| Crystal | Space group | System | Theory | Remark | Result | experiment |
|---|---|---|---|---|---|---|
| Ti₄CuNi | P4/mmm, #123 | pressurized to 8 GPa | r²SCAN | - | a-axis length 2.919 Å; lattice parameter c 9.928 Å; density ρ 6.160 g/cm^3; avg. NN distance r_NN 2.599 Å; min. Ni–1NN distance 2.559 Å; longest Ni bond length in the first coordination shell 2.559 Å | - |
| Ge₃Pb₂C₃ | P-6m2, #187 | - | r2SCAN+rVV10 | - | density ρ 6.139 g/cm^3; avg. NN distance r_NN 2.226 Å; a-axis length 3.851 Å; average Pb-site bond length (3 nearest neighbors) 2.223 Å | - |
| C₁₆H₄Cl₄N₄ | P-1, #2 | - | r2SCAN+D3(BJ) | - | atomic volume 12.5 Å³/atom | volume = 12.89 Å³/atom (296 K, diffraction) |
| NaLaZr₂O₆ | P4/mmm, #123 | - | MACE-MPA-0 (machine-learned potential) | - | polycrystalline shear modulus in the Voigt-Reuss-Hill approximation 69.29 GPa; aggregate Young's modulus Y (VRH) 182.5 GPa; elastic stiffness constant C11 295.8 GPa; elastic stiffness constant C12 82.24 GPa; elastic stiffness constant C13 105.8 GPa; elastic stiffness constant C33 322.5 GPa | - |
| IrPtNiSi₃ | Pmm2, #25 | - | GGA-PBEsol | - | atomic volume 14.0 Å³/atom | - |
| TiFe₄In | F-43m, #216 | (111) in-plane biaxial strain of +1.6% | WC | doubtful | DOS near E_F (about ±0.2 eV) 0.651 states/eV per atom; spin polarisation in the vicinity of the Fermi level 12.40 %; highest spin magnetic moment among all atomic sites 1.829 μB | - |
| Ta₆WMo₅ | Immm, #71 | - | GGA-PBEsol | - | lowest q = 0 optical phonon frequency ν_opt (minus sign if imaginary) 116.2 cm^-1 | - |
| Fe₂Co₂Pd₃ | R3m, #160 | - | EAM (force field) | without LO-TO splitting | highest phonon wavenumber at q = 0 (without LO–TO splitting) 269 cm^-1 | - |